Simulation summary

At the PBEsol level, the (11-20) face of GeSiCSn (space group R3m, No. 160) (7.4 Å film) shows an electron affinity (EA) of 4.42 eV.

According to HSE06@PBE, a (11-20) film of PtK2C2 (about 10 Å thick (on the ordered crystal's own axes), with Na for the outermost K) has an electron affinity (EA) of 2.69 eV.

In experiments on ZrO2 (phase not stated), the electron affinity is 2.07 eV. According to PBEsol, the (100) face of t-zirconium oxide (9.1 Å film) has an electron affinity (EA) of 2.22 eV.

According to HSE06@PBE, the (001) face of Al4GeO8 (space group C2/m, No. 12) (7.6 Å film) has an electron affinity (EA) of 4.18 eV.

At the LDA level, the (100) face of thorium oxide selenide (space group P4/nmm, No. 129) (8.0 Å film) shows an electron affinity (EA) of 3.18 eV.

At the PBE+U level, the (0001) face of geikielite (magnesium metatitanate) (space group R-3, No. 148) (4.6 Å film) shows an electron affinity (EA) of 1.30 eV.

In experiments on InAs (F-43m), the electron affinity is 4.9 eV. At the r2SCAN level, the (10-10) face of wurtzite indium(III) arsenide (space group P6_3mc, No. 186) (7.4 Å film) shows an electron affinity (EA) of 4.02 eV.

According to HSE06@PBE, the (110) face of β-carborundum (15.4 Å film, hydrogen-capped) has an electron affinity (EA) of 3.07 eV.